DFT results

Sc2In (P63/mmc), (10-10) surface, 8.6 Å film; LDA; work function: 3.90 eV
Mo6C5 (C2/m), (110) surface, 13.2 Å film; PBEsol; work function: 4.04 eV
Ca2Y2CAs2 (P-6m2), (11-20) surface, 10.4 Å film; LDA; work function: 3.40 eV
(100) Ga3Zr surface (I4/mmm), 5.8 Å thin film; vdW-DF-cx; work function: 4.21 eV
L12 TaCo3 (Pm-3m), (111) surface, 6.2 Å film; PBEsol; work function: 5.07 eV
titanium monosilicide, (100)-cut slab, approx. thickness 7 Å, Nb instead of the outermost Ti; optB86b-vdW; work function: 4.02 eV
FeNiB2 (P21/m), (010) surface, 9.1 Å film; r2SCAN; work function: 5.26 eV
(11-20) MoW2N3 surface (P-6m2), 8.5 Å thin film; PBEsol; work function: 4.51 eV
(100) Li2Ca surface (I4/mmm), 5.7 Å thin film; PW91; work function: 2.81 eV
(110) ordered NiGe0.5Si0.5 surface (Pmm2), 4.6 Å thin film; PBE; work function: 4.75 eV
niobium diselenide (P6_3/mmc), ultrathin sheet, 2-layer slab; rVV10; work function: 5.68 eV; vs expt.: NbSe2 (P63/mmc): work function 5.9 eV
(110) NiPtCo surface (I4mm), 7.4 Å thin film; r2SCAN; work function: 5.02 eV
MnFePdNi (P4mm), (110) surface, 7.6 Å film; PBEsol; work function: 4.53 eV
(001) MoSi surface (P2_13), 7.3 Å thin film; optB86b-vdW; work function: 4.36 eV
ReMoS4 (Pm), ultrathin sheet, 2-layer slab; PBE+D3(BJ); work function: 4.39 eV
(110) NiCo4Fe5 surface (P4/mmm), 4.0 Å thin film; r2SCAN; work function: 4.79 eV
Co2Cu2Al (I4/mmm), (001) surface, 21.9 Å film; PBEsol; work function: 4.42 eV
titanium diselenide, ultrathin sheet, biaxial strain ε∥ = +3%; WC; work function: 5.35 eV
Sn2TiSe6 (R-3), ultrathin sheet, 2-layer slab; LDA; work function: 6.13 eV
MgLa3, (111)-cut slab, approx. thickness 12 Å, Y instead of the outermost La; PBEsol; work function: 3.29 eV
(010) WCa2N2 surface (C2/m), 10.3 Å thin film; PBE; work function: 3.06 eV
TiPdSi2 (P21/m), (010) surface, 3.5 Å film; LDA; work function: 4.57 eV
(010) Ti3CN2 surface (Immm), 6.3 Å thin film; optB88-vdW; work function: 3.46 eV
NiCr2Te4 (C2/m), (001) surface, 17.9 Å film; PBE; work function: 4.61 eV
Al2GeI2, As substituting for Ge in a sheet, 1 in 7; LDA; work function: 4.74 eV
(100) ordered W0.5Mo0.5Si2 surface (C2/m), 11.8 Å thin film; PBE; work function: 4.49 eV
(100) NiCoSi2 surface (P2_1), 8.8 Å thin film; PBE; work function: 4.95 eV
titanium(IV) sulfide (P-3m1), ultrathin sheet, 2-layer slab; LDA; work function: 6.08 eV
(100) Al2CuAu surface (P2_1/m), 12.4 Å thin film; LDA; work function: 4.65 eV
(010) ordered NbW0.5Mo0.5 surface (Cmmm), 9.1 Å thin film; PBE; work function: 4.53 eV
(001) MnP-type nickel monosilicide surface, 8.4 Å thin film; r2SCAN; work function: 4.59 eV; vs expt.: NiSi (Pnma): work function 4.84 eV
MoNb, (010)-cut slab, ~9 Å slab cut parallel to {110} of the cubic parent structure, with Re occupying the outermost Mo sites; RPBE; work function: 4.41 eV